Simulation summary

## ordered Ga$_{0.75}$Al$_{0.25}$P$_{0.5}$As$_{0.5}$ in Amm2, +2.4% uniaxial strain along [010]
DFT (PBE) results
lattice constant a: 3.974 Å
lattice constant b: 8.140 Å
lattice constant c: 11.13 Å
density: 4.132 g/cm³
mean distance to the nearest neighbour: 2.425 Å
shortest distance from Al to its first shell of neighbours: 2.398 Å

## RhCuAl$_{2}$ in P4mm, +1% biaxial strain in the (001) plane
DFT (PBE) results
remark: doubtful
strain normal to the (001) plane: -0.760 %

## HfSi$_{2}$GeO$_{8}$ in Cm
AM05 results
hole mass (harmonic mean over directions): 4.308 m_e

## mercury(II) selenide in Cmcm
DFT-LDA results
volume: 23.5 Å³/atom
experimental value: HgSe (F-43m): volume = 28.07 Å³/atom (diffraction)

## In$_{2}$GaSe$_{3}$ in P-3m1, on the lattice of In2GaTe3
DFT (PBEsol) results
mean distance to the nearest neighbour: 2.946 Å
mean distance from the Se site to its 6 nearest neighbours: 3.020 Å

## ordered ScGa$_{0.5}$Al$_{0.5}$O$_{3}$ in R3, at 10 GPa
DFT (PBEsol) results
computed smallest direct gap: 4.971 eV

## KCuH$_{3}$ in Pm-3m
r2SCAN meta-GGA results
lowest optical phonon at the zone centre (negative if imaginary): 193.8 cm⁻¹

## SnGeS2, sheet
DFT-LDA results
electron affinity: 4.15 eV

## Mn$_{3}$PtN in R-3m, at 16 GPa
r2SCAN meta-GGA results
net magnetic moment: 0.00 μB/atom

## ordered SnZr$_{0.5}$Ti$_{0.5}$O$_{3}$ in P4mm
MACE-MPA-0 (machine-learned potential) results
volume: 15.1 Å³/atom

## Cr$_{2}$Tl in I4/mmm, +1% uniaxial strain along [001]
DFT (PBE) results
remark: without LO-TO splitting
highest zone-center phonon frequency: 327 cm-1

## AgScS2 in R3m
PET-OMat-S (machine-learned potential) results
volume: 21.1 Å³/atom

## ordered MoS$_{0.25}$Se$_{1.75}$ in Pm, +1.2% uniaxial strain along [100]
GFN1-xTB (tight binding) results
remark: doubtful: it relaxed to a cell whose proportions differ from the given one's by over 8%
volume: 20.1 Å³/atom

## Th$_{3}$Al$_{2}$ in P4/mbm
r2SCAN meta-GGA results
lowest optical phonon at the zone centre (negative if imaginary): 46.51 cm⁻¹

## ordered Ba$_{0.5}$Sr$_{0.5}$Hf$_{0.5}$Ti$_{0.5}$O$_{3}$ in Pmmm
DFT (PBEsol) results
volume: 13.1 Å³/atom

## ordered Al$_{0.6}$Ga$_{0.4}$P$_{0.6}$Sb$_{0.4}$ in R3m
DFT (PBE) results
volume: 24.3 Å³/atom

## orthorhombic tridymite (silicon(IV) oxide) in C222$_{1}$, +2.25% shear strain between [001] and [010]
PBE0@PBE results
computed smallest direct gap: 8.063 eV
experimental value: unstrained SiO2 (P42/mnm): optical gap = 8.75 eV (single crystal, 290 K, optical absorption threshold)

## Ga$_{2}$AlAs$_{3}$ in P3m1
GW (G₀W₀@PBE) results
computed band gap: 1.19 eV

## SiH in P-3m1, -1% biaxial strain in the (0001) plane
HSE06@PBE results
computed smallest direct gap: 2.949 eV

## lanthanum orthoniobate in P-4m2
DFT (PBEsol) results
density: 6.644 g/cm³
mean distance to the nearest neighbour: 2.150 Å
lattice constant a: 3.605 Å
lattice constant c: 5.690 Å
mean distance from the La site to its 4 nearest neighbours: 2.277 Å
experimental value: LaNbO4 (monoclinic, C2/c): density = 5.906 g/cm³ (powder, X-ray density, XRD unit cell)

## ZrTaCN in P4/mmm
PET-MAD-S 1.6 (machine-learned potential) results
remark: without LO-TO splitting
highest zone-center phonon frequency: 562 cm-1

## ScRuCd2 in Fm-3m
DFT (PBEsol) results
volume: 17.7 Å³/atom

## GeSn3O4, sheet
SCAN results
remark: doubtful
ionization energy: 5.57 eV

## Ga$_{4}$O in P-43m
DFT-LDA results
density of states within about 0.2 eV of the Fermi level: 0.544 states/eV per atom